Simulation summary

At the PET-OMat-S (machine-learned potential) level, MgAl2B6 in P6/mmm shows a Hill shear modulus of 122.2 GPa, an E_Hill of 301.6 GPa, a single-crystal elastic constant C11 of 556.8 GPa, a single-crystal elastic constant C12 of 105.1 GPa, a single-crystal elastic constant C13 of -1.65 GPa and a single-crystal elastic constant C33 of 421.6 GPa.

At the HSE06 level, SrZrCo2 in P4/mmm, No. 123 (remark: doubtful) shows a bulk modulus B of 55 GPa.

At the WC level, NaRbTe in F-43m, No. 216 shows a lowest optical phonon frequency at Γ (imaginary shown as negative) of 98.79 cm⁻¹.

Experiment gives unstrained Cu2ZnGeSe4 (I-4) a band gap of 1.38 eV (powder, diffuse reflectance). According to HISS, stannite copper zinc germanium selenide (+2% biaxial strain in the (001) plane) has a calculated minimum direct band gap of 1.333 eV, an energy relative to the unstrained structure of 4.654 meV per atom and an average in-plane stress (σ_xx + σ_yy)/2 (tensile > 0) of 1.687 GPa.

At the HSEsol level, TiPd4 in I4/m, No. 87 shows an electronic density of states near the Fermi level (within about 0.4 eV) of 0.626 states/eV per atom.

According to r²SCAN, ReSTe in F-43m, No. 216 (remark: without LO-TO splitting) has a highest optical phonon frequency at Γ of 449 cm⁻¹.

According to r2SCAN+SOC, Pt3Cd2 in P-3m1, No. 164 has a calculated electronic band gap of 0.0 eV.

According to MS1, LaCoSi in I41md has a calculated electronic band gap of 0.0 eV.

According to PET-MAD-S 1.6 (machine-learned potential), Ta2Nb2CN in P3m1 (+2% biaxial strain in the (0001) plane) has a volume of 14 Å³/atom.

According to AM05, NaBi2TaO6 in R3, No. 146 has a calculated minimum direct band gap of 3.120 eV.

According to WC, LuCo3B2 in P6/mmm, No. 191 has an electronic density of states near the Fermi level (within about 0.2 eV) of 0.551 states/eV per atom.

At the r²SCAN level, PtZnIn in F-43m shows a volume of 20 Å³/atom.

According to WC, IrC in P63/mmc, No. 194 has an electronic density of states near the Fermi level (within about 0.2 eV) of 0.787 states/eV per atom and a ⟨v_F⟩ of 3.533 10⁵ m/s.

Experimentally, InS (Pnnm) has a volume of 23.29 Å³/atom (diffraction). At the rVV10 level, indium monosulfide in C2/m, No. 12 shows a volume of 27 Å³/atom.

At the PET-MAD-S 1.6 (machine-learned potential) level, InGa5As6 in P-4m2 shows an average lattice thermal conductivity at 300 K of 20.50 W/(m K), a lattice thermal conductivity perpendicular to the c axis at 300 K of 23.48 W/(m K), a lattice contribution to the c-axis thermal conductivity at 300 K of 14.55 W/(m K) and an orientation-averaged phonon thermal conductivity at 300 K for isotopically pure material of 20.79 W/(m K).

At the GGA-PBEsol level, VAs2 in C2/m shows a bulk modulus B of 135 GPa.